Formula, Symmetry, System, Functional, Remark, Result, measured
2H-WSe2, -, -, r²SCAN-L, without LO-TO splitting, top zone-centre optical mode 300 cm^-1, highest zone-centre phonon = 310 cm⁻¹ (resonant Raman scattering)
BaDy2CuO5, Pnma, -, HSE06+D3, -, cell volume per atom 13.2 A^3/atom, volume = 13.81 Å³/atom (diffraction)
cubic BaSnO3, Pm-3m, on the r2SCAN structure, mBJ, -, calculated VBM–CBM gap 2.57 eV, band gap = 3.1 eV (perovskite)
Ni3TeO6, R3, -, DFT-r2SCAN, -, magnetic moment 0.20 Bohr magnetons per atom, -
KTiO(AsO4), Pna2_1, on the r2SCAN+D4 structure, DFT-r2SCAN, "of the electrons alone, at long wavelengths", n 1.88; linear birefringence 0.118, size of the birefringence = 0.0863 (at 1064 nm)
Nd10OSe14, I4_1/acd, -, DFT-PBEsol, 4f levels left out, calculated VBM–CBM gap 1.30 eV, -
SnNb2O6, C2/c, -, DFT (LDA), -, cell volume per atom 12.5 A^3/atom, volume = 12.87 Å³/atom (diffraction)
chalcopyrite CdSnAs2, I-42d, -, OFR2, -, length of lattice vector a 6.105 angstrom; lattice constant c 11.962 angstrom, "a = 6.09, c = 11.94 Å"